We ran PET-OMat-S (machine-learned potential) on CdPdZrMg (F$\bar{4}$3m, #216) and found that its wavenumber of the lowest-lying optical phonon at the Brillouin zone centre (negative if imaginary) is 81.54 cm^-1.

When In$_{2}$Pd$_{3}$Co (Cm, #8) (at the lattice parameters of CoCu$_{3}$In$_{2}$) is calculated with PBEsol, the total magnetic moment per atom is 0.2 Bohr magnetons per atom.

We ran r2SCAN on MnFe8Pt3Pd4 (P4mm) and found that its second-order elastic constant C$_{13}$ is 142.0 GPa, its second-order elastic constant C$_{33}$ is 250.6 GPa, its second-order elastic constant C$_{44}$ is 100.1 GPa, its largest local spin magnetic moment μ$_{spin}$ is 3.566 Bohr magnetons, its Poisson's ratio (Hill) is 0.314 and its longitudinal wave speed c$_{L}$ in a polycrystal is 4.995 km s⁻¹.

We ran r2SCAN on AlCo$_{3}$Nb$_{2}$ (P4/mmm, #123) (+4.5% biaxial strain in (110), no Poisson relaxation) and found that its average DOS within approximately ±0.2 eV of the Fermi level is 0.910 states/eV per atom, its total energy per atom referenced to zero strain is 67.50 meV/atom and its ⟨σ$_{∥}$⟩ (tension positive) is 16.97 GPa.

We ran PBEsol on BiNaS$_{2}$ (R$\bar{3}$m, #166) (starting from the R$\bar{3}$m structure) and found that its atomic volume is 23 Å³ per atom.

When NiCo$_{4}$Fe$_{4}$Re (P4mm, #99) is calculated with SevenNet-l3i5 (machine-learned potential) (remark: doubtful: it relaxed to a cell whose proportions differ from the given one's by over 8%), the atomic volume is 11 Å³ per atom.

We ran WC on AuNiSr$_{2}$ (P6$_{3}$/mmc, #194) and found that its atomic volume is 31 Å³ per atom.

When Ni7Pd2 (P-62m) is calculated with MACE-MPA-0 (machine-learned potential), the compression modulus is 182 GPa.

When ReCu$_{4}$Te$_{3}$Se (Cm, #8) is calculated with PBEsol, the E$_{f}$ is 0.2 eV atom⁻¹.

We ran mTASK on RuMnV$_{4}$ (P4/mmm, #123) and found that its average DOS within approximately ±0.2 eV of the Fermi level is 0.542 states/eV per atom.

When Cu5Au2Al (I4/mmm) is calculated with r2SCAN+SOC, the atomic volume is 13 Å³ per atom.

We ran M08-HX on B$_{6}$P$_{5}$As (Cm, #8) (+2.25% [001]/[010] shear strain) and found that its calculated E$_{g}$^dir is 4.293 eV.

When In$_{2}$Au$_{6}$Ag (C2/m, #12) is calculated with r2SCAN, the mean distance between the silver site and the 12 closest atoms is 2.956 angstrom.

When ordered Cd$_{0.2}$Hg$_{0.4}$Zn$_{0.4}$S (R3m, #160) (at a pressure of 8 GPa) is calculated with PET-OMAD-S (machine-learned potential), the atomic volume is 20 Å³ per atom.

When Mg$_{2}$AsBiO$_{6}$ (R3, #146) is calculated with PBEsol, the atomic volume is 11 Å³ per atom.

We ran N12 on Cd2HfTiO6 (R3) (-1.5% uniaxial strain along [0001]) and found that its atomic volume is 12 Å³ per atom.

We ran PBEsol on NiSc$_{2}$Si$_{4}$ (Ibam, #72) and found that its average DOS within approximately ±0.4 eV of the Fermi level is 0.506 states/eV per atom.

We ran PBEsol on ordered Cd$_{0.8}$Hg$_{0.2}$Se$_{0.4}$Te$_{0.6}$ (R3m, #160) and found that its atomic volume is 32 Å³ per atom.

We ran r2SCAN on Sn$_{2}$Os$_{3}$Nb$_{2}$ (R3m, #160) (-3% [0001] uniaxial strain) (remark: doubtful: the gap is so narrow that the bands may be crossed or inverted) and found that its calculated electronic band gap is 0.1 eV.

We ran r2SCAN on V$_{7}$Si (I4/mmm, #139) and found that its RI at 589 nm is 3.452 and its RI at 193 nm is 1.154.

We ran PBEsol on BaMgF2 (R-3m) and found that its average DOS within approximately ±0.2 eV of the Fermi level is 0.131 states/eV per atom.

When Ta3W3Cr2 (Immm) is calculated with r2SCAN+rVV10, the average DOS within approximately ±0.2 eV of the Fermi level is 0.535 states/eV per atom.

When C$_{9}$H$_{6}$CrO$_{3}$ (P2$_{1}$/m, #11) (at a pressure of 3 GPa) is calculated with LDA, the atomic volume is 9 Å³ per atom. As measured, C9H6CrO3 (P21/m) at ambient pressure has a volume of 11.10 Å³/atom (100 K, diffraction).

When Nb5Mn3 (P4/mmm) is calculated with PET-OMat-S (machine-learned potential), the E$_{f}$ is -0.1 eV atom⁻¹.

When SnPtCd (F$\bar{4}$3m, #216) is calculated with SCAN+rVV10, the E$_{f}$ is -0.5 eV atom⁻¹.

We ran rSCAN on CrB$_{3}$ (R$\bar{3}$m, #166) and found that its average DOS within approximately ±0.2 eV of the Fermi level is 0.168 states/eV per atom.

We ran HSE06 on GaFe$_{4}$Hf$_{3}$ (R$\bar{3}$m, #166) and found that its E$_{f}$ is 0.2 eV atom⁻¹.

When Nb$_{5}$Ge$_{3}$ (I4/mcm, #140) is calculated with PBEsol, the atomic volume is 16 Å³ per atom.

We ran PBEsol on TaPt2Al2Ge (I4/mmm) and found that its calculated electronic band gap is 0.0 eV.

We ran HSE06 on Mg$_{4}$KPAs$_{2}$ (P4/mmm, #123) (at a pressure of 4 GPa) (remark: doubtful) and found that its m$_{e}$* is 0.31 m₀.

We ran PET-MAD-S 1.6 (machine-learned potential) on La$_{4}$PTe$_{3}$ (Cmmm, #65) (remark: without LO-TO splitting) and found that its highest-frequency Γ mode without LO–TO splitting is 236 cm^-1.

When ordered W$_{0.25}$Mo$_{0.75}$Se$_{2}$ (P$\bar{6}$m2, #187) (-2% (0001) biaxial strain) is calculated with rev-vdW-DF2, the total energy per atom referenced to zero strain is 11.79 meV/atom and the ⟨σ$_{∥}$⟩ (tension positive) is -4.643 GPa.